With r2SCAN+D3(BJ), we obtain for an isolated sheet of Mo₂S₃Te (space group C2/m, monoclinic) (2 layers) an electron affinity χ of 4.8 eV. Calculations on hafnium incorporated on the zirconium sublattice (Hf_Zr) in AlScZr₂ (space group P4/mmm, tetragonal) (25% Hf) with DFT (PBEsol) yield an average DOS within approximately ±0.4 eV of the Fermi level of 0.925 states/eV per atom. Calculations on Al₂As₄SiZn (space group I-42m, tetragonal) with TASK (remark: doubtful) yield a m_e* of 0.34 m₀. Calculations on Ba₂F₂Te₂Zn (space group P-4m2, tetragonal) with SOGGA yield a calculated largest eigenvalue gap in the neighborhood of the Fermi level of 1.430 eV and a calculated ε(lowest unoccupied) − ε(highest occupied) of 1.430 eV. Calculations on a neutral Ir vacancy in W2IrRh (space group I4/mmm) (32-atom cell, from the pure elements) with r2SCAN+D3(BJ)+SOC yield a defect formation energy of 4.4 eV. With PBEsol+SOC, we obtain for a neutral Y vacancy in YScN2 (space group R-3m) (28-atom cell) (remark: doubtful: the moment doesn't fit the electron count, so bands are partly filled on this k-mesh) a total magnetic moment per cell of 1.431 μ_B, a max. atomic spin moment m_s of 0.147 μ_B and a maximum on-site orbital magnetic moment (absolute value) of 0.000 μ_B. Calculations on a neutral Se-on-S antisite (site 3 of 3) in GaAsS3Se (space group P1) (36-atom cell, from the pure elements) with WC (remark: doubtful: it includes the strain energy of another functional's geometry) yield a defect formation energy of 0.2 eV. With hybrid DFT (HSE06), we obtain for a (001) slab of AgS₂ (space group Pa-3, cubic) (9.2 Å film) a calculated band-gap energy of 0.0 eV. With MS-B86bl, we obtain for ruthenium incorporated on the cobalt sublattice (Ru_Co) (9-fold site) in AlCoHf (space group P31m, trigonal) (1 in 9) (remark: doubtful: it includes the strain energy of another functional's geometry) a substitution energy of -0.2 eV. With HSE12s, we obtain for a (10-10) slab of Co₅Fe (space group P-3m1, trigonal) (10.2 Å film) (remark: doubtful: the cells may differ in a second way, such as a distortion that only some of them made, so their differences needn't come from the stated change) an average DOS within approximately ±0.2 eV of the Fermi level of 0.245 states/eV per atom, a spin polarization near the Fermi level of -19.27 % and a max. atomic spin moment m_s of 3.346 μ_B. With DFT (PBEsol), we obtain for a neutral vacant iron site (Va_Fe) (14-fold site) in Fe₅Si₃U (space group P4/mmm, tetragonal) (36-atom cell, from the pure elements) (remark: doubtful) a defect formation energy of 1.8 eV. Calculations on an isolated sheet of I₂Zr with sX-LDA yield an electron affinity χ of 3.9 eV. With r2SCANh, we obtain for molybdenum incorporated on the chromium sublattice (Mo_Cr) (6-fold site) in AgCr₃O₈ (space group P-1, triclinic) (1 in 9) a calculated ε(lowest unoccupied) − ε(highest occupied) of 0.822 eV, a total magnetic moment per cell of 9 μ_B and a max. atomic spin moment m_s of 2.518 μ_B. Calculations on calcite-type BInO₃ with DFT (PBEsol) yield a cell volume per atom of 10 A^3/atom. Experimentally, it has a volume of 10.36 Å³/atom (296 K, diffraction). Calculations on a (101) slab of InRu₄Sc₅ (space group P4/mmm, tetragonal) (9.4 Å film) with DFT (r2SCAN) yield a mean NN distance of 2.659 Å, a distance between the top and bottom atomic planes of the slab of 8.622 Å and a min. internuclear distance of 2.522 Å. With hybrid DFT (HSE06), we obtain for SSeTe₂W₂ (space group P3m1, trigonal) a calculated largest eigenvalue gap in the neighborhood of the Fermi level of 0.939 eV and a calculated ε(lowest unoccupied) − ε(highest occupied) of 0.939 eV. Calculations on Si substituting for Sb (site 2 of 4) in Fe3ZnSb8 (space group P2/m) (1 in 16) with PET-OMat-S (machine-learned potential) yield a substitution energy of 0.5 eV. Calculations on silver incorporated on the vanadium sublattice (Ag_V) in O₅TaV (space group Pnma, orthorhombic) (1 in 4) with PBE0 yield a calculated largest eigenvalue gap in the neighborhood of the Fermi level of 2.420 eV, a calculated ε(lowest unoccupied) − ε(highest occupied) of 2.420 eV, a total magnetic moment per cell of 2 μ_B and a max. atomic spin moment m_s of 0.433 μ_B. Calculations on gallium incorporated on the germanium sublattice (Ga_Ge) in Ge₃Ir₂Ti₃ (space group P-62m, hexagonal) (1 in 9) with DFT (r2SCAN) yield a cell parameter a of 7.057 Å, a c of 2.924 Å, a doped-site bond distance d_avg, averaged over the 10 nearest neighbours of 2.784 Å and a relative change in volume per atom of -0.131 %. With DFT (r2SCAN), we obtain for a (11-20) slab of CSnTaZr (space group P-3m1, trigonal) (8.2 Å film) an average DOS within approximately ±0.2 eV of the Fermi level of 0.449 states/eV per atom. Calculations on aluminum incorporated on the nickel sublattice (Al_Ni) (6-fold site) in Ni₅Sc (space group P6/mmm, hexagonal) (10% Al) with DFT (r2SCAN) (remark: doubtful: two programs disagree under PBEsol) yield a total magnetic moment per cell of 2.08 μ_B. With DFT (r2SCAN), we obtain for strontium incorporated on the calcium sublattice (Sr_Ca) (site 2 of 3) in AuCa₅Zn₄ (space group P4/mmm, tetragonal) (10% Sr) a cell parameter a of 3.661 Å, a c of 18.37 Å, a doped-site bond distance d_avg, averaged over the 8 nearest neighbours of 3.246 Å and a relative change in volume per atom of 1.576 %. Calculations on the (110) surface of TaPd (space group P4/nmm) (9.3 Å film) with r2SCAN+SOC yield an E_vac − E_F of 4.6 eV. With BLYP, we obtain for a neutral vacant sulfur site (Va_S) (next to 5 Ca and 1 Sr) in Ca₄S₅Sr (space group C2/m, monoclinic) (30-atom cell, from the pure elements) (remark: doubtful: it includes the strain energy of another functional's geometry) a defect formation energy of 5.4 eV. Calculations on neutral antisite antimony on the phosphorus sublattice (Sb_P) (site 3 of 3) in As₂In₆P₃Sb (space group P1, triclinic) (36-atom cell) with CAM-B3LYP yield a calculated largest eigenvalue gap in the neighborhood of the Fermi level of 3.188 eV and a calculated ε(lowest unoccupied) − ε(highest occupied) of 3.188 eV. Calculations on a neutral vacant hydrogen site (Va_H) (site 4 of 4) in AlH₃ (space group Cmcm, orthorhombic) (72-atom cell) with vdW-DF yield a total magnetic moment per cell of 1 μ_B and a max. atomic spin moment m_s of 0.275 μ_B. With MACE-MPA-0 (machine-learned potential), we obtain for Au₂CdO₄ (space group I4₁/a, tetragonal) a bulk elastic modulus of 102 GPa. Calculations on AgCu₅Ni₂ (space group Pmm2, orthorhombic) with r2SCAN+rVV10 yield an average DOS within approximately ±0.2 eV of the Fermi level of 0.493 states/eV per atom. With r2SCAN-L, we obtain for Al₃AuGa₃La (space group P4mm, tetragonal) a calculated band-gap energy of 0.0 eV. Calculations on HfP₄Zr₃ (space group P3m1, trigonal) with DFT (PBEsol) yield an average DOS within approximately ±0.4 eV of the Fermi level of 0.283 states/eV per atom. Calculations on a neutral interstitial nitrogen atom (Nᵢ) in C₄TaTi₇ (space group R3m, rhombohedral) (24-atom cell, from the pure elements) with DFT (r2SCAN) yield a defect formation energy of -4.3 eV. Calculations on BaCd₂Cr₄O₁₆Sr (space group P-4m2, tetragonal) with PBEsol+U (remark: doubtful: it includes the strain energy of another functional's geometry) yield an E_mix (ref. SrCdCr₂O₈ and BaCdCr₂O₈, both I-4m2) of 3.145 meV/atom.